DFT results

Fe2CoNiB2 [Fmm2], +2.25% biaxial strain in the (001) plane, other dimensions held
functional: RPBE
net magnetic moment: 0.8 μB/atom

Pb2CuTeO6 [I4/m], +2% biaxial strain in the (001) plane, other dimensions held
functional: r2SCAN+rVV10
net magnetic moment: 0.1 μB/atom

ScBiFe2O6 [R3]
functional: PBE+U
remark: not the ground state
net magnetic moment: 1.0 μB/atom

RuFe2Pt [P4/mmm], +1% biaxial strain in the (001) plane
functional: DFT (LDA)
net magnetic moment: 0.0 μB/atom

RuFe [Cmmm]
functional: vdW-DF2
net magnetic moment: 1.7 μB/atom

cubic tetranickel nitride, +1% biaxial strain in the (110) plane
functional: DFT-PBE
net magnetic moment: 0.4 μB/atom

cobalt(II) bromide [P-3m1]
functional: DFT (LDA)
net magnetic moment: 1.0 μB/atom

B2 MnRh
functional: DFT-r2SCAN
net magnetic moment: 2.1 μB/atom

Ba2TiReO6 [Fm-3m]
functional: DFT-PBEsol
net magnetic moment: 0.0 μB/atom

ferrous metasilicate [C2/c], spins ferromagnetic
functional: DFT-PBEsol
net magnetic moment: 0.8 μB/atom

CoNiSi [F-43m]
functional: DFT-PBEsol
remark: doubtful
net magnetic moment: 0.5 μB/atom

SrMn4O7 [C2/c]
functional: PBE+U
net magnetic moment: 1.3 μB/atom

YFe3 [R-3m], +0.75% uniaxial strain along [0001]
functional: DFT-PBEsol
net magnetic moment: 1.2 μB/atom
experimental value: YFe3 (R-3m): net moment = 1.33 μB/atom (at 2 K, by SQUID magnetometry, on a polycrystal)

TiAg [Pm-3m]
functional: WC
net magnetic moment: 0.5 μB/atom

FeCoNi [P2/m], -0.8% uniaxial strain along [001]
functional: DFT-PBE
net magnetic moment: 1.6 μB/atom
experimental value: unstrained Fe0.3333Co0.3333Ni0.3333 (alloy, Fm-3m): saturation moment per atom = 1.7 μB (5 K, SQUID magnetometry)

SrCoZn2Al2 [Pmma]
functional: DFT-PBE
net magnetic moment: 0.0 μB/atom

Hf2CoNi3Si4 [C222], -2.25% biaxial strain in the (100) plane
functional: DFT-PBE
net magnetic moment: 0.1 μB/atom

cobalt(II) iodide [P4/mmm]
functional: LDA (VWN)
remark: not the ground state
net magnetic moment: 0.8 μB/atom

CuP2VSe6 [C2]
functional: rev-vdW-DF2
net magnetic moment: 0.2 μB/atom

rhombohedral bismuth ferrite [R3c], -4.5% biaxial strain in the (0001) plane
functional: RPBE
remark: not the ground state
net magnetic moment: 0.7 μB/atom
experimental value: BiFeO3 (perovskite): saturation moment per atom = 0.01 μB (in a saturating field, 5 K, weak ferromagnetism of canted antiferromagnet, epitaxial film, SQUID magnetometry)

Ti3Ru5 [Im-3m]
functional: DFT-PBE
net magnetic moment: 0.2 μB/atom

Ti3MoRuCo [P4mm], -1% biaxial strain in the (001) plane
functional: RPBE
net magnetic moment: 0.1 μB/atom

Fe2B2O5 [P-1]
functional: PBE+U
net magnetic moment: 0.4 μB/atom

PtCo3GeS2 [R-3m], on the lattice of PtCo3SnS2
functional: DFT-PBEsol
net magnetic moment: 0.4 μB/atom

RuCo2Ag [P3m1]
functional: DFT (LDA)
net magnetic moment: 0.7 μB/atom

CoNiAl2 [P2/m], +0.75% biaxial strain in the (010) plane
functional: DFT-PBE
net magnetic moment: 0.2 μB/atom

Mg2Ag3VO6 [Fddd]
functional: PBE+U
net magnetic moment: 0.0 μB/atom

Co3Cu [I4/mmm], +1.6% biaxial strain in the (110) plane, other dimensions held
functional: DFT-PBEsol
net magnetic moment: 1.3 μB/atom

lithium hexafluoromanganate(IV) [P42/mnm], -2.4% biaxial strain in the (001) plane
functional: RPBE
net magnetic moment: 0.3 μB/atom

CdMn2ZnTe4 [R3m]
functional: SCAN
net magnetic moment: 1.2 μB/atom

SrCaFe2O6 [P4/mmm]
functional: DFT-PBE
net magnetic moment: 0.7 μB/atom

Fe4Co3Pt [Cmmm], +2% uniaxial strain along [010]
functional: PW91
net magnetic moment: 2.1 μB/atom